Simulation summary

Q: What does HSE06 hybrid DFT give for Na2HgSiS4 (I-42m) (uniaxial [110] strain of -4.5%)?
A: The unit-cell edge length a is 5.421 Å, the lattice parameter c is 12.97 Å, the crystal density is 3.515 g/cm³, the mean nearest-neighbour distance is 2.324 Å, the shortest center-to-vertex distance in the Na coordination polyhedron is 2.714 Å and the maximum first-shell bond length around sodium is 2.714 Å.

Task: estimate the DFT (PBEsol) result for Nb2WTiC4 (P3m1) (remark: without LO-TO splitting).
Answer: highest optical phonon frequency at Γ 711 cm^-1

Q: What does HSE12 give for MgCdHgZnTe4 (Pm)?
A: The polycrystalline longitudinal sound velocity is 3.353 km s⁻¹, the v_t (polycrystal) is 1.710 km s⁻¹ and the Debye temperature Θ_D from the average sound velocity is 177.7 K.

Q: What does r2SCAN+D3(BJ)-ATM give for strontium nitride fluoride (Fd-3m) (remark: doubtful)?
A: The hole conductivity effective mass (directional harmonic mean) is 5.522 m₀.

Task: estimate the r2SCAN+SOC result for Hf2AuB2 (Cmmm).
Answer: N(E) within ~0.2 eV of E_F 0.375 states/eV per atom

Q: What does HSE06 hybrid DFT give for In2TaNbO8 (P2)?
A: The calculated VBM–CBM gap is 5.03 eV.

Q: What does optB88-vdW give for TiIr2Cu (I4/mmm)?
A: The N(E) within ~0.2 eV of E_F is 0.815 states/eV per atom and the mean Fermi velocity ⟨v_F⟩ is 3.828 10⁵ m/s.

Task: estimate the r2SCAN+rVV10 result for TiNi2 (Cmcm) (uniaxial [010] strain of +2%).
Answer: V/N 12.1 Å³/atom

Q: What does DFT-LDA give for full-Heusler MnCo2Sn (+2.25% [110]/[001] shear strain)?
A: The N(E) within ~0.2 eV of E_F is 0.345 states/eV per atom, the mean Fermi velocity ⟨v_F⟩ is 5.002 10⁵ m/s, the degree of spin polarisation around E_F is 66.94 %, the largest on-site spin moment is 2.993 μ_B, the elastic strain energy is 2.387 meV per atom and the shear stress τ is 2.732 GPa.
Experiment gives unstrained MnCo2Sn (L2_1, Fm-3m) an ordered moment of 3.6 μB (for Mn).

Task: estimate the MGGAC result for corundum vanadium(III) oxide (R-3c).
Answer: net magnetization 0.80 μB per atom

Task: estimate the r2SCAN meta-GGA result for VCr3B2 (Fmm2) (+1.6% uniaxial strain along [001], other dimensions held).
Answer: mean nearest-neighbour distance 2.188 Å, shortest center-to-vertex distance in the B coordination polyhedron 2.146 Å and maximum first-shell bond length around boron 2.220 Å

Q: What does r2SCAN meta-GGA give for cadmium gallium selenide (P-42m) (at the lattice parameters of MgGa2Se4)?
A: The lowest zone-centre optic mode frequency (negative when imaginary) is 59.08 cm^-1.

Q: What does r2SCAN meta-GGA give for Sc4As3Se (Cmmm) (on the lattice of Sc4Sb3Se) (remark: without LO-TO splitting)?
A: The highest optical phonon frequency at Γ is 223 cm^-1.

Task: estimate the r2SCAN+D3(BJ) result for strontium orthogermanate (Ama2) (biaxially strained by -3% in the (010) plane, cell otherwise fixed).
Answer: ⟨ε_∞⟩ 3.225 and directionally averaged long-wavelength refractive index 1.796

Q: What does r2SCAN meta-GGA give for Na3LiSr2O4 (Cm) (biaxially strained by +2% in the (100) plane, cell otherwise fixed)?
A: The lowest zone-centre optic mode frequency (negative when imaginary) is 90.43 cm^-1, the ⟨ε_∞⟩ is 3.119 and the directionally averaged long-wavelength refractive index is 1.766.

Q: What does HISS+SOC give for K2In2SiGe3O12 (P1)?
A: The calculated VBM–CBM gap is 5.68 eV.

Q: What does HSE06 hybrid DFT give for HfNb2CN2 (I4mm)?
A: The calculated VBM–CBM gap is 0.00 eV.

Q: What does r2SCAN meta-GGA give for A-type lanthana (+0.8% equibiaxial strain in (10-10))?
A: The V/N is 16.5 Å³/atom.
Measurements on unstrained La2O3 (Ia-3) find a volume of 18.62 Å³/atom (diffraction).

Q: What does r2SCAN meta-GGA give for VIr2Zn (P4/mmm) (+1% equibiaxial strain in (001))?
A: The N(E) within ~0.2 eV of E_F is 0.734 states/eV per atom, the mean Fermi velocity ⟨v_F⟩ is 4.872 10⁵ m/s, the elastic strain energy is 2.387 meV per atom and the ⟨σ_∥⟩ (tension positive) is 2.985 GPa.

Task: estimate the r2SCAN meta-GGA result for Fe5Ni3 (R32).
Answer: net magnetization 2.09 μB per atom
In experiments on Fe0.625Ni0.375 (alloy), the saturation moment per atom is 1.914 μB (2 K, mean moment, mainly fcc).

Task: estimate the DFT (PBEsol) result for In5AlNP5 (Cm).
Answer: ΔH_f -0.18 eV/atom

Q: What does r2SCAN+rVV10+SOC give for KSc2NbO6 (C2/m)?
A: The V/N is 12.4 Å³/atom.

Task: estimate the r2SCAN meta-GGA result for CaRu3SnGe (P-6m2) (remark: doubtful).
Answer: V/N 18.6 Å³/atom

Q: What does PET-OMat-S (machine-learned potential) give for CaLaRu4P4 (Cmmm)?
A: The VRH shear modulus G is 60.80 GPa, the Young's modulus E in the Hill approximation is 147.4 GPa, the highest phonon frequency at q = 0 for the cell used in the calculation is 389.3 cm^-1, the alloy formation enthalpy from the I4/mmm parent compounds CaRu2P2 and LaRu2P2 is 2.475 meV per atom, the Poisson's ratio from the Hill-averaged bulk and shear moduli is 0.212 and the polycrystalline longitudinal sound velocity is 4.926 km s⁻¹.

Q: What does r2SCAN meta-GGA give for KTlSeS (Ima2)?
A: The ΔH_f is -0.80 eV/atom.

Task: estimate the rev-vdW-DF2 result for rubidium silicide (P3m1).
Answer: N(E) within ~0.2 eV of E_F 0.394 states/eV per atom

Q: What does HSE12s give for LT-TiPtGe (under 15 GPa)?
A: The calculated VBM–CBM gap is 1.64 eV.

Q: What does BEEF-vdW give for AgTaCl6 (R-3) (+1.5% biaxial strain in the (0001) plane)?
A: The lowest zone-centre optic mode frequency (negative when imaginary) is 23.46 cm^-1.

Q: What does HSEsol give for V3N (P6322) (at the lattice parameters of W3N) (remark: without LO-TO splitting)?
A: The highest optical phonon frequency at Γ is 592 cm^-1.

Task: estimate the r2SCAN+rVV10 result for Pb2Fe2OS2F2 (I4/mmm) (remark: doubtful: the run may have ended in a false, metastable or unconverged electronic or spin state).
Answer: N(E) within ~0.2 eV of E_F 0.227 states/eV per atom and degree of spin polarisation around E_F -99.76 %

Task: estimate the AM05 result for indium(III) telluride (R-3c) (at the lattice parameters of Sc2Te3).
Answer: N(E) within ~0.2 eV of E_F 0.092 states/eV per atom

Q: What does r2SCAN meta-GGA give for GdAgGa2Al (I-4m2)?
A: The ΔH_f is -0.50 eV/atom.